| compound | space group | system | expt. | method | calculated band gap [eV] |
|---|---|---|---|---|---|
| Li$_2$Cu | #123 | on the lattice of Ag2Cu | - | PBEsol | 0.00 |
| Ca$_2$MgSe$_3$ | #71 | - | - | r²SCAN | 2.76 |
| AlSiP | #156 | -4.5% uniaxial strain along [0001] | - | GW (G₀W₀@r2SCAN) | 1.44 |
| hexagonal LiI | - | - | LiI (P63mc): optical gap 6.12 eV (film, exciton spectrum) | HSE06 | 5.40 |
| MoAs$_2$ | #12 | +6.75% shear strain between [001] and [010] | unstrained MoAs2 (C2/m): band gap 0 eV (a metal, no gap) | HISS | 0.00 |
| ordered Zr$_{0.5}$Ti$_{0.5}$N | #59 | - | - | PBEsol | 0.00 |
| LiScPtSi | #216 | - | - | HSE06 | 1.63 |
| ZrNi$_2$Si$_2$ | #139 | at 2.5 GPa | - | WC | 0.00 |
| InAl$_3$P$_2$Sb$_2$ | #115 | - | - | r²SCAN | 1.41 |
| CsIn$_2$ClBr$_2$ | #139 | - | - | DD-PBE0 | 3.41 |
| berndtite (SnS$_2$) | #164 | +3.6% shear strain between [0001] and [11-20] | unstrained SnS2 (berndtite, P-3m1): band gap 2.1 eV | HSE06+D3(BJ) | 2.31 |
| Ir$_2$BiSbP$_2$ | #4 | - | - | HSE06 | 0.97 |